Computed values

compound  symmetry  system  expt.  functional  mean lattice thermal conductivity at 300 K by the Boltzmann equation in a learned potential [W/(m K)]  lattice thermal conductivity in its best direction at 300 K by the Boltzmann equation in a learned potential [W/(m K)]  lattice thermal conductivity in its worst direction at 300 K by the Boltzmann equation in a learned potential [W/(m K)]  ratio of the best direction's lattice thermal conductivity to the worst's at 300 K by the Boltzmann equation in a learned potential  mean lattice thermal conductivity with one isotope of each element at 300 K by the Boltzmann equation in a learned potential [W/(m K)]  mean width of the phonons, as a share of their frequency, at 300 K by the Boltzmann equation in a learned potential [%]
AuLuSn  F-43m, cubic  temperature: 300  thermal conductivity = 9 W/(m K) (polycrystal, 300 K, less the electrons' part, flash diffusivity with Dulong-Petit heat capacity)  Boltzmann equation in PET-MAD, on a structure that the potential relaxed and DFT didn't  7.18  7.18  7.18  1.00  7.23  0.89